Calculated properties

We ran DFT-PBEsol on CdHg3STe3 (Pmm2, no. 25) and found that its reflectivity at 589 nm is 37.20 %, its RI at 589 nm is 3.265, its 589 nm extinction coefficient is 1.614, its RI at 193 nm is 1.430 and its 193 nm extinction coefficient is 2.167.

When V5CoSi2 (P-4m2, no. 115) is calculated with PET-OMat-S (machine-learned potential), the volume is 12.6 A^3/atom.

We ran BLYP on YCoNi3Sn6 (Cm) (-2% biaxial strain in the (001) plane) and found that its mean density of states in a window of roughly ±0.4 eV centred on E_F is 0.584 states/eV per atom.

We ran OFR2 on Ag4SiCS6 (Pm) and found that its hole conductivity effective mass (directional harmonic mean) is 0.606 m_e and its median photon energy hν for optical transitions is 4.508 eV.

We ran DFT-r2SCAN on EuPtAl2 (Cmcm, no. 63) and found that its formation energy is -0.95 eV atom⁻¹.

We ran evGW0+BSE on CsKO8BrCl (R3m, no. 160) and found that its lowest direct exciton binding energy is 3.731 eV, its first bright exciton energy E_X is 6.771 eV, its absorption edge at α = 10 μm⁻¹ is 6.667 eV, its reflectivity at 589 nm is 3.685 % and its RI at 589 nm is 1.475.

When Fe3Co2PdNi6 (Pm, no. 6) is calculated with PET-OMat-S (machine-learned potential), the K_0 is 173 GPa.

We ran DFT-PBEsol on Ta4V2Ge5 (Ibam, no. 72) and found that its volume is 15.2 A^3/atom.

When Ba4YSbO8 (Cmmm, no. 65) is calculated with DFT-r2SCAN, the unit-cell parameter a is 5.933 Å, the b-axis length is 13.51 Å, the unit cell dimension c is 5.961 Å, the crystallographic density D_x is 6.172 g cm⁻³ and the mean nearest-neighbour distance is 2.226 Å.

When SrV3O8 (P21/m) is calculated with DFT-r2SCAN, the mean first-shell distance at the Sr site is 2.469 Å.

When HgB4O7 (Cmcm, no. 63) is calculated with DD-r2SCANH, the calculated smallest direct gap is 6.400 eV.

When V2Pt2Se5Te3 (P3m1) is calculated with r2SCAN+rVV10, the lowest optical phonon frequency at Γ (imaginary shown as negative) is -64.12 cm^-1.

When IrC6N6H3 (P-31m) is calculated with DFT-PBEsol, the formation energy is 0.20 eV atom⁻¹.

We ran DFT-r2SCAN on YVO4 (I41/amd) (-1% biaxial strain in the (100) plane) and found that its volume is 13.1 A^3/atom. Measurements on unstrained YVO4 (I41/amd) find a volume of 13.28 Å³/atom (diffraction).

When AuZn2Ag (P4/mmm) is calculated with RPA@r2SCAN (remark: doubtful: it includes the strain energy of another functional's geometry), the formation energy is -0.17 eV atom⁻¹.

We ran DFT-r2SCAN on MgHfF6 (P-31c, no. 163) and found that its absorption edge at α = 10 μm⁻¹ is 8.652 eV, its reflectivity at 589 nm is 3.494 %, its RI at 589 nm is 1.460, its 589 nm extinction coefficient is 0.000, its RI at 193 nm is 1.586 and its 193 nm extinction coefficient is 0.000.

We ran DFT-PBEsol on Hf2Ti2NbN5 (R-3m, no. 166) (+1.2% biaxial strain in the (0001) plane) and found that its mean density of states in a window of roughly ±0.2 eV centred on E_F is 0.362 states/eV per atom, its energy difference ΔE with respect to the unstrained lattice is 4.593 meV atom⁻¹ and its half-trace of the in-plane stress tensor (compression negative) is 5.778 GPa.

We ran MGGAC on UCoP2 (P4/nmm) (+3% uniaxial strain along [001]) (remark: doubtful) and found that its total magnetic moment per atom is 0.17 μ_B/atom.

When Hf3TiBi2As2 (P-3m1, no. 164) (P-3m1 order with 0% unlike pairs) is calculated with PBEsol+DMFT, the largest lasting magnetic moment of any d shell in the paramagnetic regime is 0.115 Bohr magnetons, the largest instantaneous d-shell magnetic moment is 1.658 Bohr magnetons and the quasi-particle mass in units of the bare band mass is 1.077.

When ScFeBC (P4/nmm, no. 129) is calculated with MACE-MPA-0 (machine-learned potential), the Hill shear modulus is 57.30 GPa, the Young's modulus E in the Hill approximation is 149.4 GPa, the C11 is 197.0 GPa, the C12 is 113.5 GPa, the C13 is 78.37 GPa and the C33 is 208.6 GPa.

When Co2Pt2PdNi (P4mm, no. 99) (-1.5% biaxial strain in the (001) plane) is calculated with mBEEF, the mean density of states in a window of roughly ±0.2 eV centred on E_F is 0.886 states/eV per atom, the near-E_F spin polarization is -63.80 % and the maximum site-projected spin moment is 2.101 Bohr magnetons.

When LaSbS (Pmmn) (on the lattice of LaAsS) is calculated with DFT-PBEsol, the reflectivity at 589 nm is 37.66 %, the RI at 193 nm is 1.777 and the 193 nm extinction coefficient is 2.241.

When PdInF6 (P-1, no. 2) (-2.4% uniaxial strain along [100]) is calculated with SevenNet-0 (machine-learned potential), the volume is 14.3 A^3/atom.

We ran DD-r2SCANH on CsAs4N3O6 (P6/mmm) and found that its absorption edge at α = 10 μm⁻¹ is 6.109 eV, its reflectivity at 589 nm is 8.378 %, its RI at 589 nm is 1.815, its 589 nm extinction coefficient is 0.000, its RI at 193 nm is 2.296 and its 193 nm extinction coefficient is 0.667.